First-principles data

Crystal & Symmetry & System & Functional & Mean atomic volume [Å3/atom] & expt. \\
\hline
W & Im-3m & - & r2SCAN & 15.9 & volume 15.85 Å³/atom (298 K, diffraction) \\
Si$_2$Ge$_2$N$_4$SO & Cm & 2/2 SL & SevenNet-l3i5 (machine-learned potential) & 13.7 & - \\
AlAs & P4$_2$/mnm & - & PET-OMAD-S (machine-learned potential) & 24.0 & AlAs (F-43m): volume 22.67 Å³/atom (diffraction) \\
CuBSeS & I2$_1$2$_1$2$_1$ & 1/1 SL & LDA & 14.7 & - \\